When MgP4 (P21/c) is calculated with DFT (r2SCAN), the formation energy per atom is -0.40 eV per atom.

When monoclinic Cd₃LiTlO₄ (No. 8) is calculated with hybrid DFT (HSE06) (remark: without LO-TO splitting), the top zone-centre optical mode is 533 cm-1.

When cubic GaNiNb₆ (No. 200) is calculated with SOGGA, the density of states within about 0.2 eV of the Fermi energy is 1.406 states/eV per atom.

We ran hybrid DFT (HSE06) on trigonal AlGa₂Ni₂ (No. 164) (biaxially strained by +0.5% in the (0001) plane) and found that its average volume per atom is 13.7 Å³ per atom.

We ran PET-OMat-S (machine-learned potential) on NbMoAl (Imma) and found that its Hill shear modulus is 85.61 GPa, its modulus of elasticity (Hill average) is 220.9 GPa, its νH is 0.290, its polycrystalline P-wave velocity is 6.341 km/s, its transverse sound velocity vt of the polycrystalline aggregate is 3.448 km/s and its Debye temperature ΘD from the average sound velocity is 449.0 K.

When hexagonal InCuZr (No. 186) is calculated with DFT-PBEsol, the bulk modulus B0 is 114 GPa.

When trigonal Sc₃As₂S (No. 164) (biaxially strained by +3.6% in the (0001) plane) is calculated with DFT-PBEsol, the average volume per atom is 19.7 Å³ per atom.

When monoclinic Ga₂AlCu₃O₆ (No. 12) is calculated with GW (G₀W₀@r2SCAN), the theoretical minimum vertical band gap is 2.719 eV.

We ran r2SCAN+D3(BJ) on trigonal Pt₂Se₃Te (No. 156) (2 GPa) and found that its lowest optical phonon frequency at Γ (imaginary shown as negative) is 42.67 cm-1.

In experiments on Ag2BaAs2 (I4/mmm), the volume is 23.02 Å³/atom (295 K, diffraction). When tetragonal Ag₂BaAs₂ (No. 139) is calculated with SevenNet-l3i5 (machine-learned potential), the average volume per atom is 24.3 Å³ per atom.

We ran hybrid DFT (HSE06) on orthorhombic LiSb₃O₄Cl₂ (No. 38) (biaxially strained by +2% in the (100) plane) and found that its unit-cell parameter a is 5.268 Å, its lattice parameter b is 5.397 Å, its c-axis lattice parameter is 12.06 Å, its crystal density is 4.911 g/cm^3, its mean nearest-neighbor separation is 2.317 Å and its shortest Li–X distance (X in the first shell) is 2.071 Å.

When monoclinic Ge₃PbC₄ (No. 6) is calculated with SOGGA, the average volume per atom is 14.4 Å³ per atom.

When CuAgCoBr4 (I-4) is calculated with DFT (r2SCAN), the maximum local spin moment is 2.500 μ_B.

When TaHf2S2Se4 (P3m1) is calculated with HISS+SOC, the theoretical band gap is 0.00 eV.

When monoclinic Cu₄Ca₂SeS₃ (No. 8) is calculated with DFT (r2SCAN), the effective mass of electrons is 0.20 m₀.

In experiments on GeS2 (I-42d), the volume is 22.88 Å³/atom (diffraction). When GeS2 (P42/nmc) is calculated with r2SCAN+D3(BJ), the average volume per atom is 22.1 Å³ per atom.

When monoclinic Al₂SrO₄ (No. 5) (biaxially strained by +0.75% in the (010) plane) is calculated with DFT (r2SCAN), the strain-induced change in total energy is 0.706 meV per atom and the mean in-plane stress (negative in compression) is 1.096 GPa.

When tetragonal BiSeO (No. 139) (+2% strain along the [001] axis, no transverse cell relaxation) is calculated with PBEsol+D3, the strain-induced change in total energy is 3.071 meV per atom and the uniaxial stress (tension positive) is 2.378 GPa.

We ran r2SCAN+rVV10 on cubic InCo₂Ti (No. 225) (remark: doubtful) and found that its average volume per atom is 13.7 Å³ per atom.

We ran r2SCAN+D3(BJ)-ATM on CsClF6 (R-3) (+1.6% biaxial strain in the (0001) plane) and found that its strain-induced change in total energy is 0.994 meV per atom and its mean in-plane stress (negative in compression) is 0.551 GPa.

When tetragonal CrTa₃ (No. 123) (biaxially strained by -1% in the (100) plane) is calculated with hybrid DFT (HSE06), the average volume per atom is 16.3 Å³ per atom.

When Ba2SrCaTa2O9 (P-3m1) is calculated with OFR2, the average volume per atom is 14.3 Å³ per atom.

When TiSTe (P-3m1) (-4.5% biaxial strain in the (0001) plane, other dimensions held) is calculated with r2SCAN+rVV10 (remark: without LO-TO splitting), the top zone-centre optical mode is 409 cm-1.

When tetragonal Sr₂SiO₄ (No. 139) is calculated with PET-OMat-S (machine-learned potential) (remark: without LO-TO splitting), the top zone-centre optical mode is 591 cm-1.

When tetragonal Cu₂OSe (No. 122) is calculated with DFT (r2SCAN), the density of states within about 0.2 eV of the Fermi energy is 0.888 states/eV per atom.

When orthorhombic Ti₂Mg₂SrO₇ (No. 44) is calculated with DFT (r2SCAN), the unit-cell parameter a is 3.960 Å, the lattice parameter b is 16.52 Å, the c-axis lattice parameter is 4.071 Å, the crystal density is 4.290 g/cm^3 and the mean nearest-neighbor separation is 1.979 Å.

We ran hybrid DFT (HSE06) on orthorhombic Pb₄SSe₃ (No. 47) (remark: without LO-TO splitting) and found that its top zone-centre optical mode is 180 cm-1.

When C54 TiGe₂ (biaxially strained by -1% in the (001) plane) is calculated with DFT (r2SCAN), the density of states within about 0.2 eV of the Fermi energy is 0.339 states/eV per atom, the strain-induced change in total energy is 2.317 meV per atom and the mean in-plane stress (negative in compression) is -2.324 GPa.

When tetragonal Ni₅Fe (No. 123) is calculated with DFT-PBEsol, the magnetization M is 0.93 Bohr magnetons per atom.

We ran DFT (r2SCAN) on AgRh2Si (P4/mmm) and found that its crystal density is 10.09 g/cm^3, its mean nearest-neighbor separation is 2.556 Å, its unit-cell parameter a is 2.867 Å, its c-axis lattice parameter is 6.842 Å and its average distance from the Ag site to its 14 nearest neighbors is 2.951 Å.

When triclinic PbSnCd₂Ge₂P₂As₂ (No. 1) is calculated with DFT (r2SCAN), the average volume per atom is 24.5 Å³ per atom.

We ran DFT-PBEsol on rhombohedral CdSiF₆ (No. 148) and found that its bulk modulus B0 is 22 GPa.